Simulation summary

With AM05, we obtain for matlockite (PbFCl) (P4/nmm) a calculated VBM–CBM gap of 3.42 eV. Experiment gives PbFCl (P4/nmm) a band gap of 5.2 eV (single crystal, reflection spectroscopy).
With GGA-PBE, we obtain for Al$_{2}$YKSb$_{2}$ (Pmm2, no. 25) (P = 3 GPa) a calculated VBM–CBM gap of 0.00 eV.
With LDA, we obtain for Si7Ge (P-43m) a calculated VBM–CBM gap of 0.26 eV.
Calculations on rhombohedral S1 Sb2 Se1 Te1 (R3m) ((0001) plane strained biaxially by +0.75%) with r²SCAN+D3(BJ) yield a calculated VBM–CBM gap of 0.54 eV.
With HSE06@PBE, we obtain for AlGa$_{3}$As$_{4}$ (Pmm2, no. 25) (+3% uniaxial deformation along [100], cell otherwise fixed) a calculated VBM–CBM gap of 1.24 eV. In the lab, Ga0.75Al0.25As (alloy, F-43m) shows a band gap of 1.81 eV (film, 300 K, direct, reflectivity).
With B3PW91, we obtain for B2 KCl (Pm-3m) a calculated VBM–CBM gap of 6.82 eV. Experiment gives KCl (Fm-3m) a band gap of 8.5 eV.
Calculations on Al$_{2}$O$_{2}$Se (I4/mmm, no. 139) with HSE yield a calculated VBM–CBM gap of 0.00 eV.
With GW (G₀W₀@PBE), we obtain for trigonal S1 Se1 Te1 Zn3 (P3m1) (+1.5% biaxial (0001) strain at constant perpendicular cell length) a calculated VBM–CBM gap of 0.82 eV.
Calculations on FeSi-type ruthenium monosilicide (P2$_{1}$3, no. 198) with HSE06@PBE (remark: doubtful: the step to a band edge, which was taken from another method's bands, may not hold here) yield a calculated VBM–CBM gap of 0.51 eV. Experiment gives RuSi (P213) a band gap of 0.26 eV (electrical transport).
With HSE06@PBE, we obtain for Bi$_{5}$SbSe$_{4}$Te$_{5}$ (Cm, no. 8) a calculated VBM–CBM gap of 0.35 eV.
With HSE, we obtain for GaAlN$_{2}$ (P3m1, no. 156) a calculated VBM–CBM gap of 3.91 eV.
Calculations on B-tantalum pentoxide with HSE06@PBE yield a calculated VBM–CBM gap of 5.01 eV. Measurements on Ta2O5 (phase not stated) find a band gap of 3.9 eV.